Computed values

Crystal & Space group & System & Functional & Result & observed \\
\hline
K$_{12}$VO$_{3}$(O$_{2}$)(PO$_{4}$)$_{3}$ & P1 & NSP calculation & r2SCAN & density 2.64 g cm⁻³; cohesive energy 4.52 eV/atom & - \\
SrGaSnH & P3m1 & - & r2SCAN & density 5.20 g cm⁻³; energy relative to competing phases -9 meV/atom; cohesive energy 3.11 eV/atom & - \\
Lu$_{3}$Y$_{2}$Pt$_{2}$In & I-42m & - & r2SCAN & formation energy from the elements -0.91 eV/atom & - \\
GdTaO$_{4}$ (gadolinium tantalate) & P2/c & - & r2SCAN & magnetic moment per atom 0.00 Bohr magnetons per atom & GdTaO4 (C2/c): saturation moment per atom 1.147 μB (powder, saturating magnetisation at 2 K and 9 T) \\
Li$_{3}$Ir$_{4}$Ga$_{8}$ & Pm-3m & - & r2SCAN & average volume per atom 14.4 Å^3/atom & - \\
CaAgSb & Pnma & - & PBE & formation energy from the elements -0.70 eV/atom & - \\
YPt & Pm-3m & - & r2SCAN+rVV10 & magnetic moment per atom 0.00 Bohr magnetons per atom & - \\
copper Σ = 11 (113) coincidence-site-lattice boundary containing titanium & - & - & VASP (PBEsol) & W$_{sep}$ 3.56 J/m2; E$_{seg}$ -0.293 eV per solute; segregation energy of the most weakly bound solute -0.293 eV; grain boundary excess length 0.598 Å & - \\
Zr2N2ClF & P-3m1 & - & HSE06+D3 & average volume per atom 14.1 Å^3/atom & - \\
Si: the Si(001) surface with 2 P, 1 Si and 1 H added, structure 8fa70a & - & - & our DFT code (PBEsol) & E − E$_{start}$ -2.50 eV & - \\
FeB-type thorium monosilicide & - & (001) surface & PBE & work function 3.17 eV & - \\
GaAs, doped with 10^19.88 cm⁻³ Be, grown at 1000 °C with anion share 0.67 & - & - & VASP (PBEsol with hybrid band edges) & log10 p (cm^-3) 19.87; acceptor depth 0.0202 eV; log10 of the solubility limit in cm⁻³ 20.71; dopant chemical potential relative to saturation -0.322 eV & - \\
HfO2: monoclinic HfO2 with 1 Al and 1 N added, and 1 Hf and 2 O removed, in charge state −2, structure 9db494 & - & - & our DFT code (PBEsol) & E − E$_{start}$ -0.30 eV & - \\
LiCr$_{4}$Ga$_{8}$ & I4/mmm & - & r2SCAN & average volume per atom 16.1 Å^3/atom & - \\
SbPO$_{4}$ (antimony phosphate) & P2$_{1}$/m & - & HSE06 & computed direct band gap 5.88 eV & - \\
ScPdSb & P4/nmm & - & r2SCAN+rVV10 & density 7.57 g cm⁻³; cohesive energy 4.83 eV/atom; DOS(E$_{F}$) 0.158 per eV per atom & - \\
Ba3PbNd8Pd4O20 & P1 & - & r2SCAN & density 7.72 g cm⁻³; energy relative to competing phases 21 meV/atom & - \\
ScW$_{2}$B$_{4}$ & Immm & - & r2SCAN & average volume per atom 10.0 Å^3/atom & - \\
Pt/Rh/Pd(111) surface & - & - & VASP (RPBE) & d-band center -2.18 eV; min. ΔE$_{ex}$ with the 2nd layer 0.18 eV; residual of OH from the linear scaling relationship (LSR) 0.16 eV; overpotential η of oxygen reduction 0.622 V; η$_{HER}$ 0.12 V & - \\
Zr$_{3}$Cu$_{5}$Al$_{3}$ & P3m1 & - & r2SCAN & average volume per atom 15.8 Å^3/atom & - \\
KBaPt$_{3}$Sb$_{3}$ & P-6 & - & r2SCAN+rVV10 & magnetic moment per atom 0.00 Bohr magnetons per atom & - \\
ThPt$_{3}$Ge & P4mm & (001) surface & r2SCAN & r2SCAN-calculated energy of nondissociative adsorption of CH$_{4}$ -0.19 eV; r2SCAN energy of CH$_{4}$ fragments coadsorbed on neighboring sites 0.29 eV & - \\
Ba$_{3}$Se$_{2}$F$_{2}$ & R-3m & - & r2SCAN+rVV10 & average volume per atom 28.8 Å^3/atom & - \\
InAlS$_{3}$ & P6$_{3}$mc & - & HSE06 & computed direct band gap 2.80 eV; density 3.43 g cm⁻³; energy relative to competing phases 46 meV/atom & - \\